r2SCAN+rVV10 run on ScInTe2 (space group R-3m), (10-14) surface finished: vacuum work function = 3.57 eV
r2SCAN meta-GGA run on ErCrF6 (space group Fm-3m) finished: cell volume per atom = 16.5 Å3/atom
DFT (PBEsol) run on Zr3Fe (space group Cmcm) finished: enthalpy of formation = -0.14 eV/atom
r2SCAN+rVV10 run on NaAg4F5 (space group I4/m), (100)-oriented surface finished: surface energy per unit area = 0.64 J/m2
r2SCAN fit to orders run on CuCrS2 (space group R3m), transition: Néel finished: MFA antiferromagnetic transition temperature T_N by energy-mapping analysis = 109 K, θ_CW (fit to energies of magnetic configurations) = 85 K, magnon bandwidth from energy mapping = 32 meV, magnon speed from a fit to the energies of magnetic configurations = 1.9 km s⁻¹; vs measured: Curie-Weiss temperature -118.5 K (for Cr, from the magnetic susceptibility, on a powder)
r2SCAN meta-GGA run on ScNi5 (space group F-43m) finished: cell volume per atom = 12.2 Å3/atom; vs measured: ScNi5 (P6/mmm): volume 12.34 Å³/atom (diffraction)
r2SCAN+U+rVV10 run on Ca2V3O8 (space group C2/m) finished: B_0 = 135 GPa
r2SCAN+D4 run on ZrVCl6 (space group P-31m) finished: mass per unit volume = 2.79 g/cm^3, signed distance to the hull of all other phases (positive above) = 36 meV atom⁻¹
r2SCAN meta-GGA run on Sm2PdO4 (space group P21/c) finished: mass per unit volume = 8.03 g/cm^3, signed distance to the hull of all other phases (positive above) = 16 meV atom⁻¹
DFT (PBEsol) run on A15 Cr3Ge, (210)-oriented surface, treated as non-magnetic finished: surface energy per unit area = 2.97 J/m2
r2SCAN meta-GGA run on Cr3GeC (space group Cmcm) finished: maximum magnetic moment on an individual atom = 1.99 μ_B, spontaneous magnetization = 0.00 T, magnitude of the spin polarisation of the Fermi-level density of states = 0.00 %, energy advantage of parallel spin alignment over the best alternative arrangement = -115 meV per magnetic atom
HSE06 hybrid DFT run on Na3Ca3AlAs4 (space group P63mc) finished: net spin moment = 0.00 Bohr magnetons per atom
diffusion Monte Carlo on cohesion (with LDA's fixed nodes, against r2SCAN) run on byströmite (MgSb2O6) finished: change in cohesive energy on going from DFT to diffusion QMC = 0.08 eV/atom
r2SCAN meta-GGA run on CaTi2O4 (space group Cmcm) finished: modulus of rigidity = 98 GPa, Young's modulus of elasticity = 252 GPa
r2SCAN+U run on Sr3Fe3TaSi2O14 (space group P321) finished: theoretical direct band gap = 3.19 eV
HSE06 hybrid DFT run on InF3 (space group R-3c) finished: theoretical direct band gap = 6.48 eV; vs measured: band gap 8.2 eV